First-principles data

Ba6NiCu (space group P-31c); DFT (PBEsol); lowest optical phonon at the zone centre (negative if imaginary) 26.42 cm⁻¹
zinc oxide (space group P3m1, No. 156), under biaxial strain of +1.2% in the (0001) plane; BLYP; mean electron effective mass 0.15 m_e; vs experiment: unstrained ZnO (P63mc): electron mass = 0.28 m_e (density-of-states)
CoCuLuP₂ (space group I-4m2, No. 119); WC; density of states within about 0.2 eV of the Fermi level 0.302 states/eV per atom
layered lithium nickel oxide; TPSS; theoretical band gap 0.00 eV; vs experiment: band gap = 0.4 eV (powder)
WNb₅C₃N₃ (space group P3m1, No. 156); PET-OMAD-S (machine-learned potential) (remark: without LO-TO splitting); highest zone-center phonon frequency 703 cm-1
SnCdZn₂Co₂ (space group Amm2, No. 38); r2SCAN-L; density of states within about 0.2 eV of the Fermi level 0.527 states/eV per atom
NiTa₂TiSi₄ (space group Pmm2, No. 25); hybrid DFT (HSE06); formation energy -0.34 eV/atom
HfZrTi2Se8, sheet, +1% uniaxial strain in its plane, at right angles to a shortest lattice vector; MS2; theoretical smallest direct gap 0.214 eV
AlAuO₂ (space group Pna2₁, No. 33); DFT (r2SCAN); volume 13.8 Å³/atom
SrPbPBr (space group R3m, No. 160), [1-100] axis strained uniaxially by +1.5%; vdW-DF-cx; mean electron effective mass 0.29 m_e
SnInAg (space group C2/m, No. 12); DFT (PBEsol) (remark: without LO-TO splitting); highest zone-center phonon frequency 145 cm-1
T′-lanthanum cuprate (space group I4/mmm, No. 139), under biaxial strain of +0.8% in the (100) plane; optB88-vdW; density of states within about 0.2 eV of the Fermi level 0.161 states/eV per atom